With PBEsol, we obtain for ordered SnSe0.5Te0.5 (space group R-3m) an a of 4.331 Å and a lattice parameter c of 21.12 Å.
With PBEsol, we obtain for the (111) surface plane of alpha-AuTi3 (t_film = 9.3 Å) a vacuum work function of 4.34 eV.
Calculations on KNa5Au2O2 (space group I4/mmm) with MACE-MPA-0 (machine-learned potential) yield a formation enthalpy of -0.86 eV/atom.
With PBE, we obtain for Mn2AlAs (space group P21) an a of 4.712 Å, a unit cell dimension b of 4.729 Å, a lattice parameter c of 4.811 Å, a density ρ of 6.571 g/cm^3, a mean distance to the closest neighbouring atom of 2.398 Å and an angle between the a and c axes of the conventional cell of 93.13 °.
Calculations on the (10-10) surface plane of 2H-zinc selenide (t_film = 10.3 Å) with HSE06@PBE yield an EA of 3.59 eV. In the lab, ZnSe (F-43m) shows an electron affinity of 4.09 eV (300 K).
With r²SCAN, we obtain for P substituting for O in a sheet of WO2 (4.17% P) (remark: doubtful) a vacuum work function of 6.73 eV.
Calculations on ordered Ga0.5Al0.5As (space group P3m1) with PBE+D3 (remark: doubtful: it includes the strain energy of another functional's geometry) yield a formation enthalpy of -0.43 eV/atom.
Calculations on a (111) film of Co (about 8 Å thick, with Rh for the outermost Co) with PBE yield an electronic DOS in a window of about ±0.2 eV centered on the Fermi energy of 1.440 states/eV per atom, a spin polarization near EF of -36.27 % and a largest single-site spin moment (m_max) of 1.830 μB.
Calculations on In2SeS (space group P3m1) with PBE+D3(BJ) yield a mean atomic volume of 27.7 Å^3/atom.
Calculations on normal spinel zinc orthostannate with PW91 yield a mean atomic volume of 12.0 Å^3/atom.
Calculations on Ge2Bi2Te5 (space group Cm) with PET-OMat-S (machine-learned potential) yield a formation enthalpy of -0.11 eV/atom. When Ge2Bi2Te5 (P-3m1) is measured, the formation enthalpy is -210 kJ/mol (powder, 298 K, EMF of concentration cells).
Calculations on neutral antisite In on the As sublattice (next to 3 Al and 1 In) in In3GaAlAs5 (space group Cm) (30 atoms per supercell, pure elements as reference) with PET-OMat-S (machine-learned potential) yield a defect formation enthalpy ΔHf of 2.44 eV.